First-principles data

Q: What does rSCAN give for GaAlP2 [P-4m2] (+0.5% biaxial strain in the (001) plane)?
A: The volume is 20.6 Å³ per atom.

Task: estimate the GFN1-xTB (tight binding) result for ordered AlP0.5As0.5 [R3m, no. 160].
Answer: volume 21.5 Å³ per atom

Q: What does MACE-MPA-0+D3(BJ) (machine-learned potential) give for Ba2ZrTiO6 [P4/mmm]?
A: The volume is 14.0 Å³ per atom.

Task: estimate the PBE result for TaSi4Ge5 [Cm, no. 8].
Answer: volume 23.0 Å³ per atom

Task: estimate the PET-OMat-S (machine-learned potential) result for ZrO2 [Pca21].
Answer: volume 11.6 Å³ per atom
In experiments on it, the volume is 11.28 Å³/atom (diffraction).

Q: What does PBEsol give for HfZrN2 [P-6m2] (-3% biaxial strain in the (0001) plane)?
A: The volume is 11.1 Å³ per atom.

Q: What does CHGNet 0.3.0 (machine-learned potential) give for Li4NbO4 [I4/m]?
A: The volume is 11.1 Å³ per atom.

Q: What does MACE-MPA-0 (machine-learned potential) give for CdRhPtBi [F-43m, no. 216]?
A: The volume is 19.3 Å³ per atom.

Task: estimate the PBE result for V2Fe21B6 [Fm-3m, no. 225].
Answer: volume 10.2 Å³ per atom

Task: estimate the r2SCAN result for Hf4ZrNbN6 [P3m1] (-1.5% biaxial strain in the (0001) plane).
Answer: volume 11.3 Å³ per atom

Q: What does PBEsol give for ordered PdGe0.5Si0.5 [Pmc21, no. 26] (uniaxial [001] strain of +2%)?
A: The volume is 15.2 Å³ per atom.

Q: What does PET-OMat-S (machine-learned potential) give for PbZrO3 [Amm2]?
A: The volume is 15.0 Å³ per atom.
In experiments on PbZrO3 (Amm2), the volume is 14.36 Å³/atom (diffraction).

Q: What does LDA give for ordered ZrSe1.5Te0.5 [Cm, no. 8]?
A: The volume is 25.2 Å³ per atom.

Q: What does r2SCAN+rVV10 give for MoReTe4 [P-6m2, no. 187] (at p = 4 GPa)?
A: The volume is 23.9 Å³ per atom.

Q: What does PET-OMat-S (machine-learned potential) give for InBN2 [R3m, no. 160]?
A: The volume is 10.8 Å³ per atom.

Q: What does MACE-MPA-0 (machine-learned potential) give for ordered Ta0.25Nb0.75N [C2/m, no. 12] (at p = 10 GPa)?
A: The volume is 10.8 Å³ per atom.

Task: estimate the PBEsol result for LaBN2 [P-1, no. 2].
Answer: volume 12.4 Å³ per atom
Measurements on LaBN2 (P-1) find a volume of 12.64 Å³/atom (diffraction).

Task: estimate the GFN1-xTB (tight binding) result for In2AlP3 [P3m1, no. 156] ((11-20)-plane biaxial strain: +2%).
Answer: volume 25.2 Å³ per atom

Task: estimate the PBEsol result for CoTa2O6 [P42/mnm] (-0.75% uniaxial strain along [100]).
Answer: volume 11.3 Å³ per atom
When unstrained CoTa2O6 (P42/mnm) is measured, the volume is 11.43 Å³/atom (diffraction).

Q: What does PET-OMat-S (machine-learned potential) give for β-molybdenum digermanide ((001)-plane biaxial strain: +1%)?
A: The volume is 15.6 Å³ per atom.
Experimentally, unstrained MoGe2 (Pnma) has a volume of 15.65 Å³/atom (diffraction).

Task: estimate the MACE-MPA-0 (machine-learned potential) result for Ba2SrZr3O9 [Pmm2, no. 25].
Answer: volume 15.2 Å³ per atom

Q: What does PBE give for BaSc2TiO6 [R32, no. 155]?
A: The volume is 13.6 Å³ per atom.

Q: What does r2SCAN give for ordered In0.5Al0.5N [P3m1, no. 156]?
A: The volume is 12.9 Å³ per atom.

Task: estimate the PBEsol result for gallium nitride (GaN) ((0001)-plane biaxial strain: +1%).
Answer: volume 11.5 Å³ per atom
When unstrained GaN (P63mc) is measured, the volume is 11.52 Å³/atom (diffraction).